{"formula": "hexagonal InAlO₃", "sg": "P6₃/mmc", "case": "temperature: 300, mass of: Al, mass: 69.7", "xc": "Boltzmann equation in r2SCAN, with Al's mass set to 69.7", "share of the lattice thermal conductivity that is tunnelling between modes at 300 K by the Boltzmann equation in r2SCAN, with one element's mass changed [%]": 1.00, "share of the heat-carrying phonons' scattering that is by four-phonon collisions at 300 K by the Boltzmann equation in r2SCAN, with one element's mass changed [%]": 2.9, "free path beyond which half of the heat is carried at 300 K by the Boltzmann equation in r2SCAN, with one element's mass changed [nm]": 140.8, "lattice thermal conductivity along a at 300 K by the Boltzmann equation in r2SCAN, with one element's mass changed [W/(m K)]": 32.13, "lattice thermal conductivity along b at 300 K by the Boltzmann equation in r2SCAN, with one element's mass changed [W/(m K)]": 32.13, "lattice thermal conductivity along c at 300 K by the Boltzmann equation in r2SCAN, with one element's mass changed [W/(m K)]": 28.81}
{"formula": "murdochite-type Ni6MnO8", "sg": "Fm-3m", "xc": "r2SCAN+DMFT at 600 K with no U on the anions", "photon energy at which an insulator's absorption reaches 5 per μm by DMFT [eV]": 3.5, "solar absorptance of a 200 nm film by DMFT [%]": 9.4, "absorption coefficient at 633 nm by DMFT [per μm]": 0.0, "reflectance at 633 nm by DMFT [%]": 13, "gap of the paramagnet in DMFT's optics [eV]": 2.3}
{"formula": "tetragonal Sc₃VO", "sg": "P4/mmm", "xc": "r2SCAN, from the optical spectrum", "plasma energy of the free electrons [eV]": 1.39}
{"formula": "monoclinic Ti₅N₄", "sg": "C2/m", "xc": "r2SCAN meta-GGA", "density [g/cm³]": 5.19, "cohesive energy [eV/atom]": 6.53, "states at Fermi level [per eV per atom]": 0.501}
{"formula": "rhombohedral Pd₃Te₂Se₆", "sg": "R3̄", "xc": "r2SCAN meta-GGA", "ratio of the second-greatest to the greatest of the three principal plasma energies": 1, "share of sunlight that a flat surface absorbs [%]": 51, "transmittance of daylight through a film 200 nm thick [%]": 0.00, "plasmonic quality −ε1/ε2 at 555 nm": 0.00, "reflectance at 555 nm [%]": 44, "contrast of the reflectance between polarisations at 555 nm [points]": 8}
{"formula": "NaInS2", "sg": "R-3m", "xc": "HSE06+D3", "volume [Å³/atom]": 19.8, "measured": "volume = 20.76 Å³/atom (diffraction)"}
{"formula": "triclinic Li₅Cu₂Ni₃O₁₀", "sg": "P1̄", "case": "gap: own, wavelength: 248, period: 100, width: 30, height: 150", "xc": "Meep, on r2SCAN", "wire-grid extinction ratio at 248 nm [dB]": 11.2, "wire-grid transmittance at 248 nm [%]": 37}
{"formula": "orthorhombic Al₅P₃Se₃", "sg": "Pmm2", "case": "(100) facet", "xc": "r2SCAN meta-GGA", "surface energy [J/m2]": 0.79}